1. intermetallic Cr4ZnGa (#129): DFT (PBEsol) (remark: not the ground state; doubtful) frequency of the lowest Γ-point optical mode (negative values denote imaginary frequencies) -221.2 cm⁻¹
2. aluminum (#166): TASK N(E) within ~0.4 eV of E_F 0.173 states/eV per atom
3. vanadium molybdenum niobium oxide (VMo2NbO8) (#10), ε_biax = +1% in the (100) plane: r2SCAN meta-GGA average volume per atom 10.9 A^3/atom
4. intermetallic CaTiIrAl (#216): PET-OMat-S (machine-learned potential) frequency of the lowest Γ-point optical mode (negative values denote imaginary frequencies) 137.3 cm⁻¹
5. C4Cl4S3 (#2), ε_biax = +1.5% in the (001) plane: rVV10 energy relative to the unstrained structure 0.757 meV per atom, half-trace of the in-plane stress tensor (compression negative) 0.378 GPa
6. intermetallic ZrPt7 (#225), uniaxially strained by +3% along [111]: r2SCAN meta-GGA lattice parameter along the a axis 8.007 Å, D_calc 18.87 g/cc, average nearest-neighbour interatomic distance 2.794 Å, shortest Pt nearest-neighbour distance 2.794 Å, longest Pt–X distance (X = first-shell neighbor) 2.868 Å, mean strain normal to the load axis -0.919 %
7. copper(II) chloride, nanosheet, uniaxial strain of +2.4% in the sheet plane, transverse to the shortest primitive vector, no Poisson relaxation: r2SCAN meta-GGA electron affinity χ 6.29 eV
8. Sn4SO7 (R3), +1.5% shear strain between [0001] and [1-100]: mBJ calculated lowest direct band-gap energy E_dir 1.556 eV
9. intermetallic NiFe (#221): EAM (force field) relative total energy (P42/mmc phase taken as zero) -3.86 meV per atom
10. intermetallic RhCo3Ni2Al6 (#139): r2SCAN meta-GGA (remark: doubtful; without LO-TO splitting) ω_max(Γ) 395 cm⁻¹
11. AlB2-type tantalum diboride, uniaxially strained by -1.5% along [0001]: DFT (PBEsol) average volume per atom 9.0 A^3/atom [measured: unstrained TaB2 (P6/mmm): volume = 8.98 Å³/atom (diffraction)]
12. ordered GeSe0.5Te0.5 (#8): LAK median photon energy hν for optical transitions 3.018 eV
13. BaSnSb2O8 (#12): r2SCAN meta-GGA D_calc 5.263 g/cc, average nearest-neighbour interatomic distance 1.962 Å, lattice parameter along the a axis 8.428 Å, lattice parameter b 5.864 Å, lattice constant c 8.034 Å, angle between the a and c axes of the conventional cell 94.10 degrees
14. hafnium germanide (Hf2Ge) (#140), uniaxially strained by +1.5% along [001]: HSE06 hybrid DFT calculated bandgap energy 0.00 eV [measured: unstrained Hf2Ge (I4/mcm): band gap = 0 eV (metallic, no gap)]
15. B4BiAsSb2 (#38), (001) biaxial strain, ε_∥ = +1.6%, ε_⊥ = 0: B3PW91 threshold energy for strong absorption (10 per micrometer) 3.416 eV, reflectance at 589 nm 29.80 %, RI at 589 nm 3.404, extinction coefficient k at 589 nm 0.039, RI at 193 nm 2.591, extinction coefficient k at 193 nm 3.460
16. U3Si2C2 (#139): DFT (PBEsol) (remark: doubtful) maximum local spin moment 1.226 Bohr magnetons